First-principles data

compound; symmetry; case; theory; result; experiment
ordered Hf0.5Ti0.5O2; #11; -; DFT (PBEsol); "calculated maximum gap around the Fermi energy 2.836 eV; calculated gap between the highest occupied and lowest unoccupied levels 2.836 eV"; Hf0.5Ti0.5O2 (orthorhombic, Pbcn): optical gap 3.42 eV (film, annealed, indirect allowed transition, XPS Hf:Ti 0.38:0.62, optical absorption)
FeB; #63; -; DFT (PBEsol); "cell length a 2.839 Å; b-axis length 7.398 Å; c 2.952 Å; crystal density 7.141 g/cc; average distance from each atom to its closest neighbor 1.964 Å; minimum distance between any two atoms 1.817 Å"; "a = 2.951, b = 7.564, c = 2.953 Å (powder, X-ray diffraction, on the paper's own axes); FeB (Pnma): density 6.75 g/cm³"
inverse spinel MgGa2O4; Imma; -; PBE+D3(BJ); "calculated maximum gap around the Fermi energy 2.724 eV; calculated gap between the highest occupied and lowest unoccupied levels 2.724 eV"; -
Pt(111); -; 11.5 Å film; DFT (PBEsol); workfunction 5.83 eV; work function 5.77 eV (fcc, (111) face)